Computed values

Calculations on trigonal AlGaAs₂ in P3m1, no. 156 (P3m1 ordering, 50% unlike pairs) with r2SCAN+D3(BJ) yield a cell volume per atom of 22.6 A^3/atom.

Calculations on antiperovskite ZnCNi₃ with PBEsol yield a density of states within about 0.2 eV of the Fermi energy of 0.817 states/eV per atom.

As measured, SnTe (Fm-3m) has a volume of 31.11 Å³/atom (diffraction). With LDA, we obtain for rock-salt SnTe in Fm-3m a cell volume per atom of 30.5 A^3/atom.

Measurements on SiO2 (quartz, P3121) find a band gap of 9.0 eV (approximate). Calculations on orthorhombic tridymite (SiO2) in C2221 with r²SCAN yield a calculated bandgap of 6.15 eV.

With PBE, we obtain for tetragonal TiHfSe₄ in I4₁/amd, no. 141 a harmonic average of the effective mass of holes over crystal directions of 0.864 m_e.

With PBE+U, we obtain for tetragonal Ni₆LiO₆F in I4/mmm, no. 139 an enthalpy of formation of -1.50 eV atom⁻¹.

Calculations on hexagonal SnZnAl₂O₆ in P6̄m2, no. 187 with MACE-MPA-0 (machine-learned potential) (remark: without LO-TO splitting) yield a highest optical phonon frequency at Γ of 804 cm-1.

Calculations on tetragonal NbBiLi₂O₆ in P4/m, no. 83 with PBEsol yield an enthalpy of formation of -1.78 eV atom⁻¹.

With PBEsol, we obtain for tetragonal Li₂GeWO₆ in P4/m, no. 83 a cell volume per atom of 10.1 A^3/atom.

Calculations on trigonal CdMgSTe in P3m1, no. 156 (ε_biax = +2% in the (0001) plane) with PBE yield a lowest zone-centre optic mode frequency (negative when imaginary) of 41.29 cm-1.

With PBEsol, we obtain for Mn6FePd in Pm-3 (remark: not the ground state; doubtful: it includes the strain energy of another functional's geometry) an enthalpy of formation of 0.15 eV atom⁻¹.

In experiments on Bi2MnSe4 (C2/m), a = 13.384, b = 4.093, c = 15.224 Å (on the paper's own axes). With PBEsol, we obtain for monoclinic Bi₂MnSe₄ in C2/m, no. 12 (ε_biax = -1.5% in the (001) plane) an a-axis length of 12.86 Å, a lattice parameter b of 3.961 Å, a cell parameter along the c axis of 15.21 Å, a volumetric mass density of 7.452 g/cm3, a mean distance to the closest neighbouring atom of 2.680 Å and a distance from manganese to the closest atom in its first coordination shell of 2.549 Å.

Calculations on a sheet of Bi₂Te₃ (strained +1.5% along both in-plane axes) with LDA yield a lowest zone-centre optic mode frequency (negative when imaginary) of 40.47 cm-1.

With LDA, we obtain for rhombohedral AlSc₄N₅ in R3̄m, no. 166 (ε_biax = +2% in the (0001) plane) a strain-induced change in total energy of 13.23 meV/atom and a mean in-plane stress (negative in compression) of 9.934 GPa.

With PET-MAD-S 1.6 (machine-learned potential), we obtain for rhombohedral Zn₃HgMgS₅ in R3m, no. 160 a Hill-averaged shear modulus GH of 24.83 GPa, a polycrystalline Young's modulus (Hill) of 66.20 GPa, a Poisson's ratio (Hill) of 0.333, a polycrystalline longitudinal sound velocity of 4.692 km/s, a transverse sound velocity vt of the polycrystalline aggregate of 2.346 km/s and a θD^el of 282.2 K.

With PBE, we obtain for tetragonal AlZn₂V in P4/mmm, no. 123 a density of states within about 0.2 eV of the Fermi energy of 0.349 states/eV per atom and a Fermi velocity averaged over the Fermi surface of 4.305 10⁵ m/s.